## ZnTiN$_2$ [P2$_1$], (001) slab
r²SCAN+rVV10 results
surface energy per unit area: 1.81 J m-2

## Ni3Ir13 [Amm2], (001) surface
r2SCAN results
meta-GGA (r2SCAN) adsorption energy for *H: -0.68 eV
meta-GGA (r2SCAN) adsorption energy for *O: 0.38 eV
difference in adsorption energies (H minus O) at the r²SCAN level: -1.06 eV

## YNiGa [Pnma]
r2SCAN results
E$_f$: -0.66 eV/atom

## Pd3Cl8 [R-3m]
r2SCAN results
calculated E$_g$: 0.00 eV

## Ni$_3$Si$_4$O$_{12}$ [P-1]
r²SCAN+U results
volume: 11.7 Å3/atom

## BaSrCuH$_4$F [Ama2]
r²SCAN+rVV10 results
ρ: 4.35 g/cm^3
formation energy with respect to competing phases: 10 meV atom⁻¹
cohesive energy: 3.51 eV/atom

## Rh$_3$CuGa$_6$ [P3m1]
r2SCAN results
net magnetization: 0.00 Bohr magnetons per atom

## CaMg$_2$P$_2$ [P-3m1]
a search for surface states (r²SCAN) results
calculated portion of the bandgap spanned by surface states: 0.00 eV
calculated energy by which filled surface states extend into the bandgap: 0.00 eV
calculated band gap narrowing due to unoccupied surface states: 0.00 eV

## ErCl$_2$ [R3m]
HSE06 results
remark: 4f levels left out
calculated E$_g$: 1.37 eV

## CsPr5Ru9Ir3Si10Sb2 [Pmm2]
r2SCAN results
rigidity modulus: 54 GPa
Young's modulus (Y): 137 GPa

## BaUO$_4$ [Pbcm], (102) slab
r²SCAN+rVV10 results
ionization potential (IP): 5.76 eV

## Li$_5$CoN$_3$ [Pmmn]
r2SCAN results
ρ: 2.81 g/cm^3
formation energy with respect to competing phases: 5 meV atom⁻¹
cohesive energy: 3.40 eV/atom

## AgGeTeO$_6$ [C2]
r2SCAN results
volume: 11.9 Å3/atom

## BaLaGe$_2$ [Pmmn]
r2SCAN results
volume: 29.9 Å3/atom

## spinel Li$_2$MgTi$_3$O$_8$
r2SCAN results
ρ: 3.50 g/cm^3
formation energy with respect to competing phases: 14 meV atom⁻¹
cohesive energy: 6.06 eV/atom

## VBO$_4$ [I-4]
r2SCAN results
ρ: 2.49 g/cm^3
formation energy with respect to competing phases: 17 meV atom⁻¹

## NbPo$_2$ [C2/m]
r²SCAN+rVV10 results
volume: 29.1 Å3/atom

## Ag2AlBSe4 [I-4], (101) surface
r2SCAN results
surface energy per unit area: 0.29 J m-2

## TaPt$_3$ [Pm-3m]
r2SCAN results
volume: 15.6 Å3/atom
observed: TaPt3 (Pmmn): volume 15.39 Å³/atom (diffraction)

## Rb$_2$BeSiO$_4$ [F-43m]
r2SCAN results
rigidity modulus: 65 GPa
Young's modulus (Y): 163 GPa

## TiTaSi$_4$ [F222]
r2SCAN results
volume: 14.2 Å3/atom

## Ac$_6$NiI$_{10}$ [P-1]
r²SCAN+rVV10 results
ρ: 5.80 g/cm^3
formation energy with respect to competing phases: 35 meV atom⁻¹
cohesive energy: 3.93 eV/atom

## LiAl$_2$SbTe$_2$ [I-4m2]
r²SCAN+D4 results
volume: 29.4 Å3/atom

## NiPS$_3$ [C2/m]
r²SCAN+rVV10 results
rigidity modulus: 26 GPa
Young's modulus (Y): 64 GPa

## Cr$_3$Nb$_9$S$_{16}$ [P2$_1$], (001) slab
r2SCAN results
surface energy per unit area: 1.26 J m-2

## NaGaSi$_2$O$_6$ [I4$_1$/a]
HSE06 results
calculated minimum direct energy gap: 5.97 eV

## GeO2 [I41/amd]
HSE06 results
E$_f$: -1.63 eV/atom
observed: GeO2 (quartz type, P3121): formation enthalpy -131.7 kcal/mol, or -1.904 eV/atom

## La3Si6N11 [P4bm]
HSE06 results
calculated E$_g$: 4.28 eV

## Cs$_8$Fe$_8$SnSi$_{15}$O$_{48}$ [P1]
r²SCAN+U results
rigidity modulus: 17 GPa
Young's modulus (Y): 44 GPa

## Al$_4$Sb$_2$Te$_2$Se [Cmc2$_1$]
r²SCAN+rVV10 results
volume: 30.1 Å3/atom

## Ni$_{17}$V$_{12}$O$_{48}$ [C2/m]
r²SCAN+U results
volume: 10.8 Å3/atom

## RbLiBa$_2$Th$_4$CO$_3$F$_{12}$ [C2/m]
r²SCAN+rVV10 results
E$_f$: -3.79 eV/atom